DFT results

perovskite potassium magnesium fluoride / BEEF-vdW / elastic constant C33: 115 GPa / elastic constant C44: 44.4 GPa / elastic constant C66: 44.4 GPa; vs observed: C44 = 49.83 GPa